CdZn3SeTe3 in R3m (at 8 GPa) was studied in DFT (PBEsol), where its average volume per atom equals 24.8 Å³/atom.
Within HISS, SrGeF in R-3m is found to have an average volume per atom of 20.7 Å³/atom.
Within DFT (r2SCAN), B4Ca2Co4NO in Cmmm, #65 (uniaxial [100] strain of -2.4%) is found to have an average volume per atom of 10.1 Å³/atom.
Within MACE-MPA-0 (machine-learned potential), GaZr2 in P6_3/mmc, #194 is found to have an average volume per atom of 20.0 Å³/atom. In the lab, GaZr2 (I4/mcm) shows a volume of 20.39 Å³/atom (diffraction).